Simulation summary

Calculations on BaBi2O4 (C2/m) with r2SCAN+rVV10 yield an average volume per atom of 19 Å³/atom.

With r2SCAN+D4, we obtain for Hg5O4Cl2 (C2/m) an average volume per atom of 20 Å³/atom. In the lab, Hg5O4Cl2 (Ibam) shows a volume of 18.88 Å³/atom (diffraction).

With r2SCAN meta-GGA, we obtain for BaAuSnGe2 (I4mm) an average volume per atom of 25 Å³/atom.

Calculations on Ac2SeS2 (Pnma) with r2SCAN+D4 yield an average volume per atom of 28 Å³/atom.

With DFT (PBE), we obtain for SnAs2S5 (C2) an average volume per atom of 39 Å³/atom.

Calculations on Fe3Ir3Ga2 (I-42d) with r2SCAN meta-GGA yield an average volume per atom of 13 Å³/atom.

With DFT (PBE), we obtain for TaRuGe (P-62m) an average volume per atom of 16 Å³/atom.

Calculations on LaTaO4 (Cmc21) with DFT (PBE) yield an average volume per atom of 14 Å³/atom. Experiment gives LaTaO4 (Cmc21) a volume of 13.61 Å³/atom (diffraction).

With r2SCAN meta-GGA, we obtain for La5Sb2As2Te (P63/mmc) an average volume per atom of 33 Å³/atom.

With r2SCAN+rVV10, we obtain for CsCd4Sb3 (P4/mmm) an average volume per atom of 32 Å³/atom.

Calculations on CaAl2O4 (Cmcm) with r2SCAN meta-GGA yield an average volume per atom of 9 Å³/atom. When CaAl2O4 (P21/c) is measured, the volume is 12.73 Å³/atom (diffraction).

With r2SCAN+rVV10, we obtain for Tl2PoSe4 (Pmc21) an average volume per atom of 30 Å³/atom.

Calculations on NbVO4 (I-4) with r2SCAN+rVV10 yield an average volume per atom of 11 Å³/atom.

With r2SCAN+U, we obtain for CoAl2F9 (P-3m1) an average volume per atom of 12 Å³/atom.

Calculations on TiIrGa (P63/mmc) with DFT (PBE) yield an average volume per atom of 15 Å³/atom.

With r2SCAN meta-GGA, we obtain for Li2NiTiO4 (Imma) an average volume per atom of 9 Å³/atom.